DFT (r2SCAN) predicts that B3As2Sb [No. 44] (ε_biax = +1.2% in the (010) plane) has a calculated band gap of 1.07 eV.

optB88-vdW predicts that CdGa4P4Se [No. 160] has a calculated band gap of 1.09 eV.

HISS predicts that IrSnSe4 [No. 2] has a calculated band gap of 0.00 eV.

GLLB-SC gives magnesium carbodiimide [No. 166] (P = 12 GPa) a calculated band gap of 5.87 eV.

hybrid DFT (HSE06) gives monoclinic tungsten diphosphide ((100)-plane biaxial strain: +3%, cell clamped out of plane) a calculated band gap of 0.00 eV. Measurements on unstrained WP2 (Cmc21) find a band gap of 0 eV (a metal, no gap).

HISS+SOC predicts that Sr2Se3 [I41md] (on the lattice of Ba2Se3) has a calculated band gap of 1.86 eV.

DD-r²SCANH predicts that ordered Mg0.5Hg0.5O [No. 166] has a calculated band gap of 3.81 eV.

DFT (r2SCAN) predicts that ordered Hg0.5Zn0.5S0.5Se0.5 [No. 156] ((0001)-plane biaxial strain: +3%, cell clamped out of plane) has a calculated band gap of 0.24 eV.

DFT (r2SCAN) predicts that Mg2Cu3Sb [No. 164] has a calculated band gap of 0.00 eV.

r²SCAN0 predicts that ordered CuGaSe1.5Te0.5 [No. 5] has a calculated band gap of 2.18 eV.

hybrid DFT (HSE06) gives Cs2Al2P2S [No. 12] a calculated band gap of 2.59 eV.

DFT (LDA) gives ordered NbSi0.75Ge0.25S [No. 121] a calculated band gap of 0.00 eV.

GW (G₀W₀@HSE06) gives pyrite-type zinc dioxide (ε_biax = +1% in the (110) plane) (remark: doubtful: the k-points may have missed a band edge, or a crossing of bands) a calculated band gap of 5.55 eV. When ZnO2 (Pa-3) is measured, the band gap is 4.5 eV (nanostructure, optical measurement).

hybrid DFT (HSE06) predicts that NaCdPTe4 [No. 82] has a calculated band gap of 1.65 eV.

sX-LDA gives copper trifluoride [No. 182] (ε_biax = -2% in the (10-10) plane) a calculated band gap of 0.39 eV.

r²SCAN+D3(BJ) gives ordered GaBr0.75Cl0.25 [No. 8] (remark: doubtful: it relaxed to a cell whose proportions differ from the given one's by over 8%) a calculated band gap of 0.93 eV.